compound & symmetry & system & functional & remark & volume [Å³/atom] & experimental value \\
\hline
AlRe$_{8}$Ti$_{3}$ & P3m1 & +1.5% isotropic strain within the (0001) plane & r²SCAN & - & 16.3 & - \\
Ga$_{5}$InP$_{2}$As$_{4}$ & Pm & +2.4% isotropic strain within the (001) plane & HSE & - & 23.8 & - \\
RbCaSbBr6 & P312 & - & GGA-PBEsol & - & 38.5 & - \\
radium oxide (RaO) & P6$_{3}$/mmc & - & PET-MAD-S 1.6 (machine-learned potential) & - & 22.6 & - \\
PdNb$_{5}$TiTa & Immm & - & BEEF-vdW & - & 17.6 & - \\
mercuric selenide (HgSe) & P3$_{2}$21 & +1.6% uniaxial strain parallel to [1-100] & GGA-PBEsol & - & 25.6 & unstrained HgSe (F-43m): volume = 28.15 Å³/atom (diffraction) \\
C$_{4}$H$_{6}$O$_{2}$S$_{2}$ & P-1 & 1.5 GPa & HSE06+D3 & - & 9.8 & C4H6O2S2 (P-1) at ambient pressure: volume = 10.92 Å³/atom (153 K, diffraction) \\
lead(II) sulfide (PbS) & P6$_{3}$mc & - & rev-vdW-DF2 & - & 29.5 & PbS (Fm-3m): volume = 26.15 Å³/atom (diffraction) \\
C7H5Br2NO2 & P-1 & +3% uniaxial strain along [001] & r2SCAN+D3(BJ) & - & 12.1 & unstrained C7H5Br2NO2 (P-1): volume = 12.35 Å³/atom (293 K, diffraction) \\
CdAg$_{2}$GeTe$_{4}$ & I-42m & -3% uniaxial strain parallel to [100] & GGA-PBEsol & - & 31.1 & - \\
AgY$_{5}$Se$_{8}$ & I-4 & - & SevenNet-0 (machine-learned potential) & - & 23.9 & - \\
Ag$_{2}$TaHf$_{5}$ & P-4m2 & +1.2% uniaxial strain parallel to [001] & r²SCAN & - & 20.1 & - \\
C$_{4}$F$_{12}$O$_{5}$Sb$_{2}$ & C2/c & 2 GPa & HSE06+D3(BJ) & - & 12.6 & C4F12O5Sb2 (C2/c) at ambient pressure: volume = 14.76 Å³/atom (diffraction) \\
Sn$_{2}$GaAu$_{2}$ & Cmc2$_{1}$ & -2.4% uniaxial strain parallel to [010] & GGA-PBEsol & - & 23.6 & - \\
Nb2WReS8 & Pmm2 & Pmm2 order with 57% unlike pairs & r2SCAN+rVV10 & - & 18.6 & - \\
cubic NbBaO$_{3}$ & - & - & vdW-DF-C09 & - & 13.6 & volume = 13.18 Å³/atom (diffraction) \\
FeNiAl2 & P4/mmm & - & HSE12 & - & 11.4 & - \\
cesium lead tribromide (CsPbBr$_{3}$) & I4/mcm & - & GGA-PBEsol & - & 39.2 & CsPbBr3 (Pnma): volume = 39.83 Å³/atom (diffraction) \\
Li2HgSiS2Se2 & Fmm2 & - & SevenNet-0+D3(BJ) (machine-learned potential) & - & 21.6 & - \\
C$_{16}$H$_{48}$Ge$_{4}$Ga$_{2}$P$_{2}$ & P-1 & - & HSE06+D3 & - & 10.1 & - \\
Mg$_{3}$Cd$_{3}$S$_{2}$Se$_{4}$ & P3m1 & -2% uniaxial strain parallel to [11-20] & HSE & - & 26.2 & - \\
B2 CoTi & Pm-3m & - & HSE & doubtful & 13.7 & - \\
C$_{4}$H$_{5}$BrN$_{2}$O & P-1 & 2 GPa & HSE06+D3(BJ) & - & 9.8 & C4H5BrN2O (P-1) at ambient pressure: volume = 11.53 Å³/atom (293 K, diffraction) \\
Ga$_{7}$Pt$_{2}$Sc & I4/mmm & -2.4% isotropic strain within the (110) plane & GGA-PBEsol & - & 16.8 & - \\
Ba$_{2}$CdPBi & Cmc2$_{1}$ & - & GGA-PBEsol & - & 33.3 & - \\
MoSc$_{6}$O$_{12}$ & R-3 & - & r²SCAN & - & 11.3 & - \\
CsHfBr3 & P63/mmc & - & MACE-MPA-0 (machine-learned potential) & - & 33.3 & - \\
ilmenite CdSnO3 & R-3 & - & LDA & - & 12.6 & - \\
Ti2Ge3 & C2/m & - & r²SCAN & - & 16.2 & - \\
BaPbIrGe2 & I4mm & - & r2SCAN+rVV10 & - & 23.5 & - \\
Y2PdZnO6 & R-3 & - & WC & - & 11.7 & - \\
SnCuAs & R-3m & - & rev-vdW-DF2 & - & 21.1 & - \\